LaLuV2O8 [I-4m2] by MS0 => volume 14 Å³ per atom
SrMgAuSiGe [C2221] by DFT-HSE06 => volume 21 Å³ per atom
wurtzite boron monophosphide, (0001) biaxial strain, ε = -2% by DFT (LDA) => volume 11 Å³ per atom [measured: unstrained BP (F-43m): volume = 11.77 Å³/atom (diffraction)]
In5GaP4Sb2 [C222] by MACE-MPA-0 (machine-learned potential) => volume 29 Å³ per atom